First-principles data

AM05 predicts that Al2Si2O7 (C2/m) has a ΔEf of -2.86 eV atom⁻¹. As measured, Al2Si2O7 (metakaolinite) has a formation enthalpy of -792.7 kcal/mol, or -3.125 eV/atom (298 K).
BLYP predicts that Ba2HgP2 (I4/mmm) has a ΔEf of -1.02 eV atom⁻¹.
DFT-r2SCAN gives Sb2S5 (C2/c) a ΔEf of 0.01 eV atom⁻¹.
DFT-PBEsol predicts that RbAgF2 (R-3m) has a ΔEf of -1.77 eV atom⁻¹.
DFT-r2SCAN gives CaNb2Pt2 (I4/mmm) a ΔEf of -0.46 eV atom⁻¹.
DFT-PBEsol gives ZrMoSiGe (Pmm2) a ΔEf of -0.35 eV atom⁻¹.
DFT-PBEsol gives InAlPSb (P2221) a ΔEf of -0.17 eV atom⁻¹.
DFT-HSE06 gives Cu2TlGaSe4 (I-42m) a ΔEf of -0.48 eV atom⁻¹.
DFT-PBEsol gives CaF2 (Pnma) a ΔEf of -3.91 eV atom⁻¹. Measurements on CaF2 (Fm-3m) find a formation enthalpy of -1221 kJ/mol (powder, 298 K, precipitation calorimetry).
DFT (LDA) gives TiP4 (C2/m) a ΔEf of -0.49 eV atom⁻¹.
HSE06+D3(BJ) gives Pt4Se3S5 (Pm) (remark: doubtful: it includes the strain energy of another functional's geometry) a ΔEf of -0.41 eV atom⁻¹.
MS-PBEl gives Fe3PdO (Pm-3m) a ΔEf of -0.22 eV atom⁻¹.
r2SCAN+D3(BJ) gives Rb3P (P6/mmm) (remark: doubtful: it includes the strain energy of another functional's geometry) a ΔEf of -0.22 eV atom⁻¹.
DFT-r2SCAN predicts that Mg2AgAlSe4 (I-42m) has a ΔEf of -1.11 eV atom⁻¹.
DFT-HSE06 gives V5Ag (Cmmm) a ΔEf of 0.16 eV atom⁻¹.
DFT-r2SCAN predicts that Ga4Cd (C2/m) (remark: doubtful: it relaxed to a cell whose proportions differ from the given one's by over 8%) has a ΔEf of 0.06 eV atom⁻¹.
DFT (LDA) gives CdScAsSe (R3m) a ΔEf of -0.71 eV atom⁻¹.
DFT (LDA) gives V2CrS6 (P-31m) (remark: doubtful: it includes the strain energy of another functional's geometry) a ΔEf of -0.99 eV atom⁻¹.
revTPSS predicts that SnSi5 (C2/m) (remark: doubtful: it includes the strain energy of another functional's geometry) has a ΔEf of 0.08 eV atom⁻¹.
r2SCAN+D3(BJ) predicts that CdO (Fm-3m) has a ΔEf of -1.29 eV atom⁻¹. Experimentally, it has a formation enthalpy of -61.5 kcal/mol (monteponite, 298 K).
DFT-PBEsol predicts that La2CuNi2 (Immm) has a ΔEf of -0.27 eV atom⁻¹.
optB88-vdW gives Ir3S8 (R-3) a ΔEf of -0.54 eV atom⁻¹.
r2SCAN+D3(BJ) gives Hg2At3Br (Cm) a ΔEf of -0.54 eV atom⁻¹.
DFT-r2SCAN gives Sr4GeSe5 (I4) a ΔEf of -1.90 eV atom⁻¹.